Computed values

According to DFT-HSE06, a two-dimensional structure of TiO2 has a calculated smallest direct gap of 4.461 eV.
According to GW (G0W0 from PBE), SnI4 [P-43m] has a calculated smallest direct gap of 2.532 eV. In the lab, SnI4 (Pa-3) shows an optical gap of 2.6 eV (film, UV-vis absorption).
According to revPBE, Sr2HfSnO6 [Fm-3m] has a calculated smallest direct gap of 3.434 eV.
According to HSE06@PBE, TaBiCa2O6 [I4/m] has a calculated smallest direct gap of 3.744 eV.
According to DFT-HSE06, WS2 [R3m] has a calculated smallest direct gap of 2.421 eV. Experiment gives it a smallest direct gap of 2.06 eV (3R, 77 K, A exciton transition energy, exciton binding not added).
According to HSE06@PBE, Ni2In-type Rb2S [P63/mmc] has a calculated smallest direct gap of 3.165 eV.
At the HSEsol level, Al3In2Sb5 [R3m] shows a calculated smallest direct gap of 1.234 eV.
At the PBE0 level, Zn5Mg3O8 [Pm] (Pm configuration, 42% heteroatomic pairs) shows a calculated smallest direct gap of 4.116 eV.
At the HSE03 level, wurtzite AlSb shows a calculated smallest direct gap of 1.424 eV. In experiments on AlSb (F-43m), the smallest direct gap is 2.21 eV (298 K).
At the PBE0 level, AgCuCl2 [P-4m2] (under 3 GPa) shows a calculated smallest direct gap of 2.754 eV.
According to PBEsol+D3, Al6N5P [Cm] (same cell size and shape as Ga6N5P) has a calculated smallest direct gap of 0.298 eV.
According to LAK, MgI2O6 [P21] (+6.75% shear strain between [010] and [001]) has a calculated smallest direct gap of 3.956 eV.
According to HSE06@PBE, α-cristobalite SiO2 [P41212] has a calculated smallest direct gap of 7.433 eV. As measured, SiO2 (P42/mnm) has an optical gap of 8.75 eV (single crystal, 290 K, optical absorption threshold).
According to GW (G0W0 from LDA), NbLiO3 [P4mm] has a calculated smallest direct gap of 4.446 eV. In the lab, NbLiO3 (R3c) shows a smallest direct gap of 3.9 eV (single crystal, 298 K, direct transition).
According to HSE06@PBE, Na2WO4 [Fd-3m] (+2.4% biaxial strain in the (001) plane, other dimensions held) has a calculated smallest direct gap of 6.292 eV.
According to HSE06@PBE, α-GaPO4 [P3121] has a calculated smallest direct gap of 6.447 eV. In the lab, GaPO4 (P3121) shows a band gap of 7.1 eV.
According to DFT (LDA), In2GaAlAs4 [P-4m2] has a calculated smallest direct gap of 0.276 eV.
According to DFT (LDA), CeOTe [F-43m] has a calculated smallest direct gap of 0.832 eV.
At the DFT (LDA) level, Ga3AlSb4 [Amm2] (-2% uniaxial strain along [010]) (remark: doubtful: the gap is so narrow that the bands may be crossed or inverted) shows a calculated smallest direct gap of 0.122 eV.
According to DFT-r2SCAN, AlGaIn2O6 [P-6m2] has a calculated smallest direct gap of 2.820 eV.
At the PBE+D3 level, zinc-blende BP (remark: doubtful) shows a calculated smallest direct gap of 3.416 eV. Measurements on BP (F-43m) find a smallest direct gap of 4.25 eV (film, photo- and electroreflectance).
According to PBE+D3(BJ), ScOBiS2 [P4/nmm] (remark: doubtful: the k-points may have missed a band edge, or a crossing of bands) has a calculated smallest direct gap of 0.851 eV.
At the HSE06+D3(BJ) level, TaScO4 [Pnc2] (uniaxially strained by +1.6% along [001]) shows a calculated smallest direct gap of 5.201 eV.
At the HSE06@PBE level, C2SiN4 [Pm] shows a calculated smallest direct gap of 4.077 eV.